DFT results

DFT (PBEsol) gives Ni<sub>3</sub>Pb in Pm-3m a G<sub>VRH</sub> of 72.33 GPa, a Young's modulus (Voigt–Reuss–Hill average) of 189.8 GPa, a single-crystal elastic constant C11 of 241.7 GPa, a single-crystal elastic constant C12 of 132.1 GPa, a single-crystal elastic constant C44 of 87.10 GPa and a Poisson's ratio ν<sub>H</sub> in the Hill approximation of 0.312.
DFT (PBEsol) gives Ru<sub>2</sub>Ir in P-3m1 a θ<sub>D</sub>^el of 533.6 K.
PET-OMat-S (machine-learned potential) gives D022 TaAl3 in I4/mmm a bulk modulus B of 130 GPa.
DFT (r2SCAN) gives antifluorite K<sub>2</sub>Te (+2% (001) biaxial strain, out-of-plane dimension fixed) an electron band mass of 0.32 m0.
DFT (PBE) predicts that AlIn<sub>3</sub>P<sub>4</sub> in P-43m has an E<sub>f</sub> of -0.35 eV/atom.
rev-vdW-DF2 gives bulk Janus 2H-MoSSe an a-axis lattice constant of 3.234 Å, a lattice parameter c of 12.64 Å, a crystallographic density D<sub>x</sub> of 6.004 g/cc, a nearest-neighbor distance averaged over all atoms of 2.455 Å, a minimum distance from Se to its nearest neighbors of 2.535 Å and a largest Se–ligand distance in the first coordination shell of 2.535 Å.
DFT (PBEsol) gives TiNb<sub>2</sub>Ru<sub>3</sub> in P4/mmm a bulk modulus B of 248 GPa.
PBE0@PBE predicts that YGaN2 in P-4m2 (-2% biaxial strain in the (001) plane) has a theoretical direct band gap of 3.727 eV.
In the lab, ScBi (Fm-3m) shows a = 5.95 Å (NaCl type). DFT (PBEsol) predicts that rock-salt ScBi in Fm-3m has an a-axis lattice constant of 5.943 Å, a crystallographic density D<sub>x</sub> of 8.034 g/cc, a nearest-neighbor distance averaged over all atoms of 2.972 Å and an avg. distance from Bi to its 6 NNs of 2.972 Å.
DFT (r2SCAN) gives TaVMoC<sub>2</sub> in R3m (remark: without LO-TO splitting) a top zone-centre optical mode of 667 1/cm.
Experiment gives Cs2NaBiCl6 (Fm-3m) a volume of 31.87 Å³/atom (298 K, diffraction). DFT (r2SCAN) gives Cs<sub>2</sub>NaBiCl<sub>6</sub> in Fm-3m a cell volume per atom of 32.0 Å³ per atom.
DFT (PBE) predicts that CdZnSSe in R3m has an E<sub>f</sub> of -0.65 eV/atom.
DFT (PBE) gives LaZn in Pm-3m (biaxial ε<sub>∥</sub> = -1%, (110) plane) a density of states within about 0.2 eV of the Fermi energy of 0.989 states/eV per atom and a mean magnitude of the group velocity on the Fermi surface of 4.483 10⁵ m/s.
As measured, ScCu2In (Fm-3m) has a volume of 16.09 Å³/atom (diffraction). DFT (PBEsol) gives Heusler ScCu<sub>2</sub>In in Fm-3m a cell volume per atom of 15.6 Å³ per atom.
DFT (r2SCAN) predicts that TaVN in P3m1 has a density of states within about 0.2 eV of the Fermi energy of 0.488 states/eV per atom, a mean magnitude of the group velocity on the Fermi surface of 4.716 10⁵ m/s, a G<sub>VRH</sub> of 132.3 GPa, a Young's modulus (Voigt–Reuss–Hill average) of 340.7 GPa, a single-crystal elastic constant C11 of 480.1 GPa and a single-crystal elastic constant C12 of 127.3 GPa.
DFT (PBEsol) predicts that RuIrGeSi in P4mm has a density of states within about 0.2 eV of the Fermi energy of 0.485 states/eV per atom, a mean magnitude of the group velocity on the Fermi surface of 4.901 10⁵ m/s, a G<sub>VRH</sub> of 62.73 GPa, a Young's modulus (Voigt–Reuss–Hill average) of 173.2 GPa, a single-crystal elastic constant C11 of 411.2 GPa and a single-crystal elastic constant C12 of 129.5 GPa.